DFT results

1. Co9ZnGa2 in P4/mmm, -4.5% biaxial strain in the (001) plane: TM largest spin moment on one atom 1.667 μB
2. H4FeO2Cl2 in C2/m: DFT-r2SCAN largest spin moment on one atom 3.630 μB
3. Ce2Se2BrCl in P-4m2, no. 115: DFT (LDA) largest spin moment on one atom 0.893 μB
4. Eu2H3Cl in P-3m1, no. 164, +1.6% biaxial strain parallel to (0001): HISS largest spin moment on one atom 6.828 μB, energy relative to the unstrained cell 2.776 meV/atom, mean in-plane stress, positive in tension 1.649 GPa
5. U3O8 in P-62m: rVV10+U largest spin moment on one atom 0.849 μB
6. MnZrO3 in R3c, +1.5% biaxial strain in the (0001) plane: MS2 largest spin moment on one atom 4.449 μB
7. NiLi2Mn2O6 in R3: TM largest spin moment on one atom 2.695 μB
8. C14H22CuN4 in P-1, at 1 GPa: r2SCAN+D3(BJ)-ATM largest spin moment on one atom 0.614 μB
9. K3CeSb2S8 in P21/c, no. 14: DFT (LDA) largest spin moment on one atom 0.801 μB
10. ScFeO3 in R-3c, no. 167: rSCAN largest spin moment on one atom 4.158 μB; vs experimental value: ScFeO3 (R3c): ordered moment = 3.71 μB (for Fe, 5 K, neutron powder diffraction)
11. Gd2ZnBi2 in Ibam, no. 72: PBE+U largest spin moment on one atom 6.980 μB
12. SrCrF6 in Fm-3m, no. 225: HSE12s largest spin moment on one atom 2.079 μB
13. LiVPO5 in Pnma: revTPSS largest spin moment on one atom 0.974 μB
14. CuF3 in C2/m, +1.5% shear strain between [010] and [001]: HSE06+D3(BJ) largest spin moment on one atom 1.185 μB
15. Co3Ge2S2 in R-3m, no. 166, shear strain of +6.75% between the [0001] and [1-100] directions: DFT-HSE06 largest spin moment on one atom 0.809 μB
16. MnCoPd2Ni8 in P-1, +2.4% biaxial strain in the (001) plane, other dimensions held: DFT-r2SCAN largest spin moment on one atom 3.894 μB, energy relative to the unstrained cell 17.04 meV/atom, mean in-plane stress, positive in tension 8.883 GPa
17. Sc2MnTiO6 in R3, no. 146: DFT-HSE06 largest spin moment on one atom 4.530 μB
18. Ba2IrCuO6 in I4/m, no. 87: HSE03 (remark: doubtful) largest spin moment on one atom 1.526 μB
19. Mg3Mn3Se2Te4 in P3m1, no. 156: DFT-r2SCAN largest spin moment on one atom 4.446 μB
20. RbCuMnTe2 in I-4m2, no. 119, uniaxial strain ∥ [001]: +1.2%: SCAN+rVV10 largest spin moment on one atom 4.286 μB, energy relative to the unstrained cell 0.415 meV/atom, uniaxial stress, positive in tension 0.411 GPa
21. MgAg2Mn2O6 in R-3, no. 148: HSE12s largest spin moment on one atom 3.170 μB
22. CuSnO2 in C2/m, -3% biaxial strain in the (010) plane: rVV10 largest spin moment on one atom 0.515 μB, energy relative to the unstrained cell 9.723 meV/atom, mean in-plane stress, positive in tension -3.099 GPa
23. C16H28CuN2O2 in C2/c, -1.5% biaxial strain in the (100) plane: mBEEF largest spin moment on one atom 0.629 μB
24. RuAuF6 in R-3m, no. 166: DFT-PBEsol largest spin moment on one atom 1.663 μB
25. hexagonal CsVCl3: DFT-r2SCAN largest spin moment on one atom 2.648 μB; vs experimental value: ordered moment = 1.97 μB (CsNiCl3 type, for V)
26. BaCr2O5 in Pmmn, no. 59: DFT-PBEsol largest spin moment on one atom 1.467 μB
27. Lu2Co2O3Se2 in I4/mmm, no. 139: DFT-HSE06 (remark: not the ground state) largest spin moment on one atom 2.499 μB
28. LiNbO3-type TiNiO3: DFT (LDA) (remark: not the ground state; doubtful: the run may have ended in a false, metastable or unconverged electronic or spin state) largest spin moment on one atom 0.000 μB; vs experimental value: TiNiO3 (R-3): ordered moment = 2.3 μB (for Ni, neutron diffraction)
29. O in P42/mnm: DFT-r2SCAN largest spin moment on one atom 0.661 μB
30. rutile VO2: DFT-HSE06 largest spin moment on one atom 1.021 μB
31. Ba2CoPO6 in Fm-3m, no. 225, ↑↓↑↓ spin stacking of (001) planes: DFT-HSE06 (remark: doubtful: the result may have an error that comes from the set-up or the analysis) largest spin moment on one atom 2.967 μB
32. Ti3VS3Se5 in P3m1: HSE06+D3(BJ) largest spin moment on one atom 1.253 μB